First-principles data

| formula | space group | case | measured | theory | remark | result |
|---|---|---|---|---|---|---|
| MgCdZn2S4 | No. 156 | (11-20)-oriented surface, 9.8 Å thick film | - | PET-MAD-S 1.6 (machine-learned potential) | - | specific surface energy 0.48 J/m² |
| Cd3ZnSe4 | Amm2 | - | - | AM05 | - | cell volume per atom 26.7 Å3/atom |
| diamond-cubic germanium | No. 227 | - | longitudinal speed of sound = 5400 m/s (low frequency), transverse speed of sound = 3.207 km/s (cubic, 0 K), Debye temperature = 374 K (diamond, 300 K) | DFT (LDA) | - | v_L (polycrystal) 5.138 km/s; transverse sound velocity v_t of the polycrystalline aggregate 3.153 km/s; Debye characteristic temperature from elastic data 370.6 K |
| CoCu2 | No. 139 | (001)-oriented surface, 22.0 Å thick film | - | DFT (r2SCAN) | - | magnetization M 0.57 Bohr magnetons per atom |
| hafnium zirconate | No. 119 | (100)-oriented surface, 8.0 Å thick film | - | HSE06@PBE | - | computed energy band gap 5.91 eV |
| delafossite PtCoO2 | - | N dopant on an O site (N_O), 7.14% N substitution | - | RPBE | doubtful | electronic DOS in a window of about ±0.4 eV centered on the Fermi energy 0.316 states/eV per atom |
| AgInCuSn | No. 31 | (100)-oriented surface, 6.2 Å thick film | - | r²SCAN+rVV10 | doubtful: it includes the strain energy of another functional's geometry | specific surface energy 0.87 J/m² |
| NaCrSe2 | No. 166 | I dopant on a Se site (I_Se), substitution level 1/14 | - | DFT (PBEsol) | - | computed widest band gap in the vicinity of the Fermi level 0.611 eV; computed occupied-unoccupied gap 0.000 eV |
| Ga3Al2As5 | Cm | - | - | PBE+D3(BJ) | - | formation enthalpy -0.35 eV atom⁻¹ |
| CdZn3Se2STe | No. 35 | - | - | PET-OMat-S (machine-learned potential) | - | formation enthalpy -0.62 eV atom⁻¹ |
| Mg3SSeTe | Imm2 | Cl substituting for S, 1 in 5 | - | DFT (r2SCAN) | - | substitution energy E_sub 1.72 eV |
| YN | Fm-3m | (001) surface, 14.5 Å film | bulk YN (Fm-3m): smallest direct gap = 1.45 eV (powder, optical absorption edge) | DFT (LDA) | doubtful: the gap is so narrow that the bands may be crossed or inverted | computed lowest direct band-gap energy E_dir 0.035 eV |
| Na2BrCl | P4/mmm | - | - | DFT (PBEsol) | - | bulk modulus 24 GPa |
| Li2ZrTeO6 | No. 146 | - | band gap = 4.08 eV | WC | - | computed widest band gap in the vicinity of the Fermi level 3.065 eV; computed occupied-unoccupied gap 3.065 eV |
| beta-trisilicon tetranitride | No. 176 | neutral H in an interstitial position (H_i), 28-atom simulation cell | - | DFT (PBE) | - | largest displacement of a host atom 0.247 Å |
| ZrTiSnSe6 | No. 8 | 2D slab, layer count 2 | - | r²SCAN+rVV10 | doubtful | electron affinity (EA) 5.58 eV |